Calculated properties

paolovite (SnPd₂), Pb replacing Sn (PbSn), 1 out of 8 by OFR2 => electronic DOS in a window of about ±0.4 eV centered on the Fermi energy 0.366 states/eV per atom
Fr₂Se₃ (space group Cmc2₁), (110) surface plane, 19.5 Å slab by HISS => electron affinity (EA) 2.24 eV
PbCO₂Cl (space group C2/m), (110) surface plane, 4.1 Å slab by HSE => surface formation energy 0.09 J/m2
RhLaC₂ (space group P4₁), Pd replacing Rh (PdRh), 1 out of 8 by GGA-PBEsol => substitution energy 0.47 eV
Al₃In₄Sb₇ (space group Cm), neutral In vacancy (VIn) (site 1 of 4), calculated in a cell of 42 atoms by PBE0 => theoretical E_gap (HOMO-LUMO) 0.000 eV, largest atomic spin magnetic moment 0.089 Bohr magnetons
Ba7CaPb16 (space group Pm) by HSE (remark: doubtful: the gap is so narrow that the bands may be crossed or inverted) => theoretical bandgap 0.07 eV
Ge₃PO₄F₃ (space group P1) by TPSSh => theoretical largest energy gap near the Fermi level 5.171 eV, theoretical E_gap (HOMO-LUMO) 5.171 eV
AuCuO₂ (space group P6₃/mmc), (101̄0) surface plane, 12.9 Å slab by HISS (remark: doubtful: this k-mesh is coarse for a metal) => workfunction 6.85 eV
In2AlAs3 (space group P1), Ge substituting for In (site 1 of 4), 1 in 12 by r²SCAN => unit-cell parameter a 4.199 Å, lattice parameter b 8.431 Å, lattice constant c 9.426 Å, mean dopant–neighbour distance over the 4 closest atoms 2.530 Å, volumetric strain based on volume per atom -0.410 %
Al₇Cu₂Ni₃PtCo (space group Amm2) by vdW-DF2 => magnetization M 0.02 μ_B/atom
AlGa₂InIrCa (space group Pmma), Sr replacing Ca (SrCa), 1 out of 4 by r²SCAN => unit-cell parameter a 7.841 Å, lattice parameter b 4.166 Å, lattice constant c 7.239 Å, mean dopant–neighbour distance over the 13 closest atoms 3.309 Å, volumetric strain based on volume per atom 1.685 %
ordered In₀.₅Ga₀.₅AlO₃ (space group C2/c), (001) surface plane, 7.8 Å slab by TM (remark: doubtful: it includes the strain energy of another functional's geometry) => surface formation energy 1.49 J/m2
CaBa₅O₆ (space group C2/m) by r²SCAN (remark: doubtful: two programs disagree under PBEsol) => heat of formation -2.83 eV per atom
CuKCsBrCl₆ (space group I4̄m2) by GGA-PBEsol (remark: doubtful: the cell and its end members may not have kept one structure) => ΔH_mix relative to Cs₂CuBrCl₆ (I4/mmm) and K₂CuBrCl₆ (I4/mmm) 1.171 meV per atom
SnPb₃S₄ (space group Amm2), As replacing S (AsS) (next to 3 Pb and 2 Sn), 1 out of 12 by rev-vdW-DF2 (remark: doubtful: the moment doesn't fit the electron count, so bands are partly filled on this k-mesh) => M_tot per cell 0.501 Bohr magnetons, largest atomic spin magnetic moment 0.066 Bohr magnetons
NbScO₄ (space group Pnc2), Sb replacing Nb (SbNb), 1 out of 8 by B3LYP => theoretical largest energy gap near the Fermi level 5.047 eV, theoretical E_gap (HOMO-LUMO) 5.047 eV; vs expt.: undoped NbScO4 (monoclinic wolframite-type, P2/c): band gap = 4.8 eV (powder, UV-vis diffuse reflectance)
CoLa₂SrBaTe₂O₁₂ (space group R3) by r2SCAN+rVV10 (remark: doubtful) => directionally averaged hole effective mass (harmonic mean) 7.564 m_e
Nb5Pd4Au (space group P4/mmm), (110) surface, 7.9 Å film by GGA-PBEsol => workfunction 4.34 eV
InAg₂CuBa (space group I4mm) by r²SCAN => average volume per atom 24.4 A^3/atom
Sn₂Au₃ (space group Fdd2), (010) surface plane, 10.4 Å slab by r²SCAN => average nearest-neighbor distance 2.784 Å, distance between the top and bottom atomic planes of the slab 8.292 Å, shortest nearest-neighbor distance 2.766 Å
FeCoScSi₂ (space group I4̄m2), Mn replacing Fe (MnFe), 1 out of 5 by DFT-LDA (remark: doubtful: it includes the strain energy of another functional's geometry) => substitution energy 0.90 eV
Ba6Mo3WO18 (space group R3) by GGA-PBEsol => average volume per atom 14.5 A^3/atom
GaRu₂P (space group P4/mmm), neutral Ga vacancy (VGa), relative to the pure elements, supercell of 32 atoms by HSE (remark: doubtful: it includes the strain energy of another functional's geometry) => E_f 1.78 eV
Al₃CuCoRhHf₃ (space group P6̄), neutral Rh-on-Al antisite defect (RhAl), relative to the pure elements, supercell of 27 atoms by MS0 (remark: doubtful: it includes the strain energy of another functional's geometry) => E_f -0.01 eV